DFT results

[DFT (PBEsol)] cementite-type Pd₃P, (010)-oriented surface, t_film = 11.1 Å: E_vac − E_F = 4.5 eV
[DFT (PBEsol)] monoclinic IrCoGeSi (P2₁, #4), (001)-oriented surface, t_film = 4.7 Å: E_vac − E_F = 4.7 eV
[DFT (PBEsol)] trigonal Ge₂SiC (P3m1, #156), (11-20)-oriented surface, t_film = 3.5 Å: E_vac − E_F = 4.5 eV
[DFT (PBEsol)] monoclinic TaNb₂P₃ (Cc, #9), (010)-oriented surface, t_film = 21.1 Å: E_vac − E_F = 4.1 eV
[r2SCAN meta-GGA] B2 NiAl (Pm-3m), (110) surface, 8.2 Å film: E_vac − E_F = 4.9 eV; vs observed: work function = 4.81 eV (CsCl structure (B2), (110) face, photoemission low-energy cutoff)
[DFT (PBE)] monoclinic MoReS₄ (Pm, #6), ultrathin sheet, 2-layer slab: E_vac − E_F = 4.3 eV
[revTPSS] Bi₂Sb₄Se₆Te₃, phosphorus at the selenium position (P_{Se}) (next to 3 Sb) in a sheet, 1 of 12 replaced: E_vac − E_F = 5.6 eV
[DFT-LDA] Nb₂CS₂, antimony at the niobium position (Sb_{Nb}) in a sheet, 1 of 14 replaced (remark: doubtful): E_vac − E_F = 5.7 eV
[DFT (PBEsol)] rhombohedral NiFe (R-3m, #166), (10-10)-oriented surface, t_film = 3.6 Å: E_vac − E_F = 4.7 eV
[DFT (PBEsol)] Th2Al (I4/mcm), (101) surface, 9.0 Å film: E_vac − E_F = 3.4 eV
[DFT (PBEsol)] L10 CoPt (P4/mmm), (110) surface, 3.8 Å film: E_vac − E_F = 5.3 eV
[DFT (PBEsol)] Zr, (10-10) film, about 11 Å thick, with Nb for the outermost Zr: E_vac − E_F = 4.3 eV